formula & symmetry & system & method & remark & result & observed \\
\hline
rhombohedral MgMnS2 & R3m, No. 160 & - & PBEsol & not the ground state & hole mass (harmonic mean over directions) 0.470 m_e; largest spin moment on one atom 4.281 μB & - \\
B2 NiMn & Pm-3m, No. 221 & - & PBE & - & density of states within about 0.2 eV of the Fermi level 0.713 states/eV per atom; mean Fermi velocity 3.937 10⁵ m/s; spin polarisation near the Fermi level -48.65 %; largest spin moment on one atom 3.865 μB & - \\
24R-SiC & R3m & - & PBE & - & volume 10.5 Å³ per atom & volume = 10.37 Å³/atom (24-layer polytype, diffraction) \\
GeSi2 & P3m1 & -0.8% biaxial strain in the (11-20) plane & PET-OMAD-S (machine-learned potential) & - & energy relative to the unstrained cell 1.396 meV/atom; mean in-plane stress, positive in tension -1.354 GPa & - \\
tetragonal Cd2ZnS3 & I-4m2, No. 119 & - & PBE & - & lattice constant a 4.052 Å; lattice constant c 17.43 Å; density 4.485 g/cm³; mean distance to the nearest neighbour 2.468 Å; shortest distance from Cd to its first shell of neighbours 2.546 Å; longest distance from Cd to its first shell of neighbours 2.550 Å & - \\
InB5N6 & P-62m & - & PET-OMat-S+D3(BJ) (machine-learned potential) & - & shear modulus (Hill average) 82.86 GPa; Young's modulus (Hill average) 209.9 GPa; elastic constant C11 730.3 GPa; elastic constant C12 244.6 GPa; elastic constant C13 3.23 GPa; elastic constant C33 84.14 GPa & - \\
orthorhombic KTiHf2O6 & Amm2, No. 38 & - & MACE-MPA-0+D3(BJ) (machine-learned potential) & - & formation energy -3.14 eV per atom & - \\
monoclinic TaCu & C2/m, No. 12 & -1% equibiaxial strain in (010) & MACE-MPA-0 (machine-learned potential) & - & volume 15.2 Å³ per atom & - \\
MoO3 & - & 2D slab, +3% in-plane biaxial strain & PBE0@PBE & - & ionization energy 10.15 eV & - \\
orthorhombic Na6CSe & Pmmm, No. 47 & constrained to the Na6CS lattice & PBEsol & - & density of states within about 0.2 eV of the Fermi level 0.284 states/eV per atom & - \\
trigonal Mg3Li2Au & P-3m1, No. 164 & - & LAK & - & density of states within about 0.2 eV of the Fermi level 0.310 states/eV per atom & - \\
rocksalt LiI & - & - & PBEsol & - & volume 25.7 Å³ per atom & volume = 27.00 Å³/atom (diffraction) \\
cubic PbTiO3 & Pm-3m & started as Pmmm & LDA & - & calculated band gap 1.47 eV & - \\
orthorhombic Hf3SiO8 & Cmmm, No. 65 & Pmmn atomic arrangement & PBE & - & energy relative to the Immm order -3.888 meV/atom & - \\
GaAl3O6 & R3 & -1.2% biaxial strain in the (0001) plane & SevenNet-l3i5 (machine-learned potential) & - & volume 8.9 Å³ per atom & - \\
CuAu-type InGaAs2 & - & +1.5% equibiaxial strain in (001) & r²SCAN & - & energy relative to the unstrained cell 3.339 meV/atom; mean in-plane stress, positive in tension 1.399 GPa & - \\
rocksalt TiC & Fm-3m, No. 225 & - & PBEsol & - & density of states within about 0.2 eV of the Fermi level 0.151 states/eV per atom; mean Fermi velocity 5.609 10⁵ m/s; shear modulus (Hill average) 190.2 GPa; Young's modulus (Hill average) 461.0 GPa; elastic constant C11 556.4 GPa; elastic constant C12 121.8 GPa & shear modulus = 186 GPa (face centered cubic), Young's modulus = 448 GPa (cubic), C11 = 514.5 GPa, C12 = 110 GPa (single crystal) \\
cubic NiCu2Ti & F-43m, No. 216 & constrained to the AgCu2Ti lattice & PBE & - & magnetic moment 0.00 μB per atom & - \\
rhombohedral WSn3S8 & R-3m, No. 166 & -2.4% equibiaxial strain in (0001) & PBE & - & density of states within about 0.4 eV of the Fermi level 0.391 states/eV per atom & - \\
orthorhombic FeNiB2 & Pmn21, No. 31 & +2.4% equibiaxial strain in (001) & PET-MAD-S 1.6 (machine-learned potential) & - & volume 8.0 Å³ per atom & - \\
hexagonal V2W3N5 & P-6m2, No. 187 & [0001] axis strained by +2.4%, remaining dimensions unchanged & vdW-DF-cx & - & density of states within about 0.2 eV of the Fermi level 0.373 states/eV per atom & - \\
GaAlO3 & R3c & -1.5% biaxial strain in the (0001) plane & LDA & - & calculated smallest direct gap 4.143 eV & GaAlO3 (alloy, R-3c): band gap = 6.45 eV (film, XPS energy-loss onset) \\
orthorhombic Sn3Si2C3 & Amm2, No. 38 & at a pressure of 9 GPa & PBE & - & volume 16.5 Å³ per atom & - \\
Au2AgSn & P-6m2 & +1% biaxial strain in the (0001) plane & LDA & - & volume 20.6 Å³ per atom & - \\
hexagonal InSn & P63/mmc, No. 194 & - & PBEsol & - & density of states within about 0.2 eV of the Fermi level 0.524 states/eV per atom; mean Fermi velocity 10.01 10⁵ m/s & - \\
rhombohedral InGa2Al2N5 & R3m, No. 160 & -1.5% strain applied along the [1-100] axis & MACE-MPA-0+D3(BJ) (machine-learned potential) & - & energy relative to the unstrained cell 1.930 meV/atom; uniaxial stress, positive in tension -3.431 GPa & - \\
rock-salt GaN & Fm-3m & -1.5% biaxial strain in the (001) plane & LDA & - & volume 9.1 Å³ per atom & unstrained GaN (P63mc): volume = 11.52 Å³/atom (diffraction) \\
rocksalt CsCl & Fm-3m, No. 225 & at a pressure of 1 GPa & HSE06@PBE & - & calculated smallest direct gap 6.399 eV & CsCl (CsCl type, Pm-3m) at ambient pressure: band gap = 8.3 eV (mostly low-temperature values) \\
hexagonal Zr3Si3P8 & P-6, No. 174 & at a pressure of 20 GPa & LDA & - & density of states within about 0.4 eV of the Fermi level 0.353 states/eV per atom & - \\
Ga4TeSeS2 & - & sheet & r²SCAN & - & mean distance to the nearest neighbour 2.398 Å; height between the outermost atoms 4.994 Å; lattice constant a 3.769 Å; lattice constant b 6.480 Å; mean distance from the Ga site to its 4 nearest neighbours 2.449 Å & - \\
NiAs-type CuSn & P63/mmc & - & r²SCAN & - & density 8.116 g/cm³; mean distance to the nearest neighbour 2.603 Å; lattice constant a 4.147 Å; lattice constant c 5.008 Å; mean distance from the Cu site to its 8 nearest neighbours 2.652 Å & a = 4.19, c = 5.08 Å (NiAs type) \\
monoclinic ThCN & C2/m, No. 12 & - & PBEsol & - & volume 16.5 Å³ per atom & - \\